First-principles data

* SnSe, ultrathin sheet, isotropic in-plane strain of +1%: DFT (PBE) (remark: doubtful) electron band mass 0.13 m₀
* ordered Sc₀.₇₅Ga₀.₂₅N (Pm3̄m): r2SCAN meta-GGA calculated band gap 0.00 eV
* Ta₃Mo₃Si₂C₄ (P3m1): PET-OMat-S (machine-learned potential) lowest zone-centre optic mode frequency (negative when imaginary) 58.04 cm^-1
* YLuO₃ (P6₃/mmc), -3.6% [0001] uniaxial strain: DFT (PBEsol) average transverse strain 0.878 %
* In3GaSe3S (P3m1): HSE06 hybrid DFT calculated band gap 1.16 eV
* GaTaO4 (C2): DFT (PBE) (remark: doubtful: it includes the strain energy of another functional's geometry) relative energy vs. P3121 ordering -6.799 meV per atom
* ZrSiC₂ (P3m1): DFT (PBEsol) m_h* (harmonic average over directions) 1.155 m₀
* Cs₃AuTe (P6₃/mmc): HSE06@PBE calculated direct gap E_g,dir 2.716 eV
* KSnSb (P6₃mc): r2SCAN meta-GGA elastic stiffness coefficient c33 33.72 GPa, elastic stiffness coefficient c44 14.51 GPa, Poisson's ratio (Voigt–Reuss–Hill average) 0.242, polycrystalline longitudinal elastic wave velocity v_l 3.239 km/s, transverse acoustic velocity v_T in polycrystalline form 1.891 km/s, Debye temperature from elastic wave velocities 187.6 K
* InAu₇O₄ (C2/m): r2SCAN meta-GGA bulk elastic modulus 80 GPa
* ScGa3Al2N6 (P3m1): DFT-LDA calculated direct gap E_g,dir 2.650 eV
* V₃Pd₁₂Ga (P6̄m2): DFT (PBE) cell parameter a 5.523 Å, unit-cell edge length c 8.980 Å
* KBiHf2O6 (Amm2), -0.75% biaxial strain in the (100) plane: DFT (PBEsol) cell parameter a 8.260 Å, b 5.706 Å, unit-cell edge length c 5.845 Å, crystallographic density D_x 8.452 g/cc, mean nearest-neighbour distance 2.124 Å, minimum distance from Hf to its nearest neighbors 2.012 Å
* AlCu (R-3m), +2.4% biaxial strain in the (10-10) plane: DFT (PBE) average DOS within approximately ±0.2 eV of the Fermi level 0.328 states/eV per atom, total energy per atom referenced to zero strain 7.324 meV per atom, direction-averaged in-plane stress σ_ip (positive for tension) 3.757 GPa
* CaSrTi₂O₆ (Pmm2): DFT (PBE) Debye temperature from elastic wave velocities 528.6 K
* InS (P-6m2), +3% biaxial strain in the (0001) plane, other dimensions held: PBE+D3(BJ) lowest zone-centre optic mode frequency (negative when imaginary) 20.77 cm^-1
* ordered W₀.₂₅Mo₀.₇₅S₂ (P6̄m2): r²SCAN+rVV10 cell volume per atom 18.1 Å^3/atom
* SrHfC₃N₆ (R3), applied [0001]–[11̄00] shear of +0.75%: DFT (PBEsol) mean nearest-neighbour distance 1.435 Å, minimum distance from N to its nearest neighbors 1.226 Å, maximum first-shell N–neighbour separation r_max 1.232 Å
* H₂ZnO₂, ultrathin sheet, isotropic in-plane strain of +1%: r2SCAN meta-GGA electron affinity χ 1.15 eV
* Li₄CaHgSn₂ (R3̄m): r²SCAN+D3(BJ) cell volume per atom 19.9 Å^3/atom
* SiGe (Pm): DFT (PBEsol) calculated direct gap E_g,dir 0.272 eV
* Li₂TiWO₆ (R3), -0.75% [0001] uniaxial strain: PET-OMAD-S (machine-learned potential) cell volume per atom 9.9 Å^3/atom
* AlP (P6₃mc), same cell size and shape as AlAs: HSE06@PBE calculated band gap 2.71 eV [measured: unstrained AlP (cubic, F-43m): band gap = 2.42 eV]
* PbTeO₃ (P2₁/m), +1% [010] uniaxial strain: HSE06@PBE calculated direct gap E_g,dir 3.452 eV
* CdZn₃SeTe₃ (P3m1): Stillinger-Weber (force field) isotropic shear modulus μ (Hill approximation) 22.03 GPa, isotropic Young's modulus in the Voigt–Reuss–Hill (VRH) scheme 58.10 GPa, elastic stiffness coefficient c11 81.56 GPa, elastic stiffness coefficient c12 39.49 GPa, elastic stiffness coefficient c13 36.82 GPa, elastic stiffness coefficient c33 90.71 GPa
* GeSiAs₂Cl₂ (C2), (001) in-plane biaxial strain of +2.25%: PBE+D3(BJ) total energy per atom referenced to zero strain 1.629 meV per atom, direction-averaged in-plane stress σ_ip (positive for tension) 0.405 GPa
* SnSi₅C₆ (C2), (100) in-plane biaxial strain of +0.8%: GFN1-xTB (tight binding) cell volume per atom 11.7 Å^3/atom
* 2H-LiNbS₂, 8 GPa: GW (G0W0@PBE) calculated band gap 1.07 eV
* B2 NiAl: DFT (PBEsol) Poisson's ratio (Voigt–Reuss–Hill average) 0.301, polycrystalline longitudinal elastic wave velocity v_l 6.777 km/s, transverse acoustic velocity v_T in polycrystalline form 3.613 km/s, Debye temperature from elastic wave velocities 528.8 K [measured: Poisson's ratio = 0.313 (polycrystal, 295 K)]
* CaMgAsBr (Pmm2): PET-OMat-S (machine-learned potential) isotropic shear modulus μ (Hill approximation) 6.57 GPa, isotropic Young's modulus in the Voigt–Reuss–Hill (VRH) scheme 18.01 GPa, Poisson's ratio (Voigt–Reuss–Hill average) 0.371, polycrystalline longitudinal elastic wave velocity v_l 3.428 km/s, transverse acoustic velocity v_T in polycrystalline form 1.552 km/s, Debye temperature from elastic wave velocities 161.8 K
* In₅Al₃N₄P₄ (P3m1), (0001) in-plane biaxial strain of +3%: DFT (PBE) cell volume per atom 19.6 Å^3/atom
* CaPbTe₂ (P4/mmm), (001)-plane biaxial strain: +2.4%, cell clamped out of plane: DFT (PBE) electron band mass 0.15 m₀